- SrPr2Sc2O7 in P2_1, #4: DFT-HSE06 (remark: 4f levels left out) computed minimum direct band gap 5.64 eV
- Fe6Co3Pd in P4/mmm, (001) surface, slab: large: DFT-r2SCAN energy of hydrogen adsorption with the regularized-restored SCAN (r²SCAN) functional -0.44 eV, energy of nitrogen adsorption with the regularized-restored SCAN (r²SCAN) functional -1.61 eV, E_ads(H) − E_ads(N) (r2SCAN) 1.16 eV
- AcInO3 in Pnma, #62: DFT-r2SCAN total (electronic + ionic) dielectric constant 23.2
- Ti3ReO in Cmcm, #63: DFT-r2SCAN magnetic moment per atom 0.00 μB per atom
- CsNaTl6Sr12O16 in P3m1: derived from HSE06, and from the study of doping limits (r2SCAN+rVV10, against HSE06's band edges) separation of the n-type and p-type Fermi-level pinning energies 0.76 eV
- AuInO2 in R-3m, #166: DFT-HSE06 computed electronic band gap 1.04 eV
- Mg31TiIrV15O72 in P3, #143: DFT-HSE06 computed electronic band gap 2.16 eV
- Ba3SrTh4O12 in R3c, #161: DFT-r2SCAN magnetic moment per atom 0.00 μB per atom
- Ba7Sr6Hg(O2)14 (011) surface in P-1, #2: DFT-r2SCAN (remark: may be polar) surface energy γ 0.56 J/m²
- KSc3Hf2N6 in P-3m1, #164: DFT-r2SCAN bulk modulus 170 GPa
- Cs8(SH)4(SeH)3F in Pm: r2SCAN+rVV10 volume per atom 27.0 Å3/atom
- Hg3As4O12I2 in P-1: the study of doping limits (r2SCAN+rVV10, against HSE06's band edges) n-type Fermi-level pinning position below the conduction band edge -0.14 eV
- Sb2P2TeO8(PO4)2(P2O7) in R-3, #148: r2SCAN+rVV10 volume per atom 12.4 Å3/atom
- RaBa3SrO(O2)4 (001) surface in P4/nmm, #129: DFT-r2SCAN ionisation energy I at the semilocal level 4.39 eV, electron affinity Eea calculated with a semilocal XC functional 1.63 eV
- CoNbO4 in P2/c, #13, neutral V_{O} defect, in the oxygen-rich limit: DFT-r2SCAN defect formation enthalpy ΔHf 3.14 eV
- LuHf2O4N (100) surface in Cmcm, #63: DFT-r2SCAN surface energy γ 1.24 J/m²
- TbZr2Te4 in C2/m, #12: DFT-r2SCAN mass per unit volume 6.76 g/cm³, signed distance to the hull of all other phases (positive above) 54 meV atom⁻¹, DOS(EF) 0.38 per eV per atom
- Ca3SiO in R-3m: DFT-HSE06 volume per atom 21.1 Å3/atom [experimental value: Ca3SiO (Pnma): volume 20.98 Å³/atom (diffraction)]
- Zr2TaN3 (001) surface in I4/mmm, #139: DFT-r2SCAN surface energy γ 1.34 J/m²
- CaMg4Zn in P-6m2, (10-10) surface: RPBE RPBE adsorption energy of N -0.94 eV
- K2Th2As3 in R-3m, #166: rev-vdW-DF2 volume per atom 35.2 Å3/atom
- Ag2CdSnTe3S (010) surface in Cm, #8: DFT-r2SCAN (remark: on (010), next to Ag, Cd and Te) r2SCAN energy of H2 fragments coadsorbed on neighboring sites 0.44 eV
- InGaN2 in P-4m2: DFT-r2SCAN volume per atom 13.4 Å3/atom
- Li2HgSnSe4 in Pmn2_1, #31: DFT-HSE06 computed minimum direct band gap 1.90 eV, computed E_gap with SO coupling 1.77 eV [experimental value: band gap 1.93 eV (single crystal)]
- CaScAl3O7 in P-1, #2, carriers: electrons: HSE06 with spin-orbit coupling where it matters, at 300 K n-type DOS effective mass md* at the HSE06 level 0.48 m_e
- SmIrIn (11-21) surface in P-62m, #189: RPBE RPBE adsorption energy of C 2.52 eV
- Pb5Zr4TiO15 in Cm, #8: DFT-HSE06 magnetic moment per atom 0.00 μB per atom
- Ba5Sb2O2 in P4/mmm: r2SCAN+rVV10 formation energy per atom -2.00 eV atom⁻¹
- Sr12Al14O32Te in I-4, #82: DFT-r2SCAN mass per unit volume 3.63 g/cm³, signed distance to the hull of all other phases (positive above) 10 meV atom⁻¹, energy of cohesion 6.04 eV atom⁻¹
- beta-Fe2Mo3O12, element: O: r2SCAN+U energy to create one oxygen vacancy on a crystal facet 3.56 eV
- TlInS2 in R-3m, #166: HSE06 with spin-orbit coupling where it matters, at 300 K HSE06 hole DOS mass 0.88 m_e
- Pd2IrSbTe2 in Pnma, #62: DFT-PBEsol volume per atom 20.5 Å3/atom